DFT results

1. Y3Ni6N in Immm: r2SCAN mean atomic volume 15.1 Å^3/atom
2. Mg5Se3 in P4/nmm: r²SCAN+rVV10 mean atomic volume 21.1 Å^3/atom
3. Pd3Pb2As in Cmc21: r2SCAN mean atomic volume 20.1 Å^3/atom; vs measured: volume = 19.69 Å³/atom (diffraction)
4. Cu2SiO3(SeO3) in P1: r²SCAN+rVV10 mean atomic volume 12.5 Å^3/atom
5. PtRh2Se5 in P-1: r²SCAN+rVV10 mean atomic volume 19.2 Å^3/atom
6. Ni2InAlO5 in P21: r²SCAN+U mean atomic volume 10.6 Å^3/atom
7. La2ZnRhSe6 in P21/c: r²SCAN+rVV10 mean atomic volume 22.7 Å^3/atom
8. Cu4Fe7In12TiO33 in P-6: r²SCAN+U mean atomic volume 12.2 Å^3/atom
9. MgScN in P4/nmm: r2SCAN mean atomic volume 15.1 Å^3/atom
10. CuScF6 in Cm: r²SCAN+U mean atomic volume 17.6 Å^3/atom
11. Sr2Co2ScN3 in Cmc21: r2SCAN mean atomic volume 16.5 Å^3/atom
12. SrCoO2F in P21/c: r²SCAN+U mean atomic volume 12.7 Å^3/atom
13. HfMn4Si3 in Cmcm: r2SCAN mean atomic volume 13.4 Å^3/atom
14. ScAu2Zn in Fm-3m: r2SCAN mean atomic volume 17.4 Å^3/atom
15. ordered In0.5Al0.5Se in I4/mcm: optB86b-vdW mean atomic volume 25.4 Å^3/atom
16. LiSn2As2 in R-3m: rev-vdW-DF2 mean atomic volume 23.9 Å^3/atom